Calculated properties

FePt5 (P-3m1, No. 164) | EAM (force field) | bulk modulus 256 GPa
W4SeTe7 (Pm), +3% biaxial strain in the (001) plane | PBE+D3(BJ) | longest distance from Se to its first shell of neighbours 2.751 Å | strain normal to the (001) plane -3.093 %
cubic perovskite BaZrO3, Pm-3m starting model | rigid-ion Morse (force field) | shear modulus (Hill average) 104.3 GPa | Young's modulus (Hill average) 262.3 GPa | elastic constant C11 375.9 GPa | elastic constant C12 82.81 GPa | elastic constant C44 82.80 GPa | Poisson's ratio (Hill average) 0.258; vs experiment: shear modulus = 103 GPa (cubic perovskite), Young's modulus = 243 GPa, Poisson's ratio = 0.31
AlGa3P4 (P-43m, No. 215), (001)-plane biaxial strain: +3% | PBEsol | volume 20.8 Å³/atom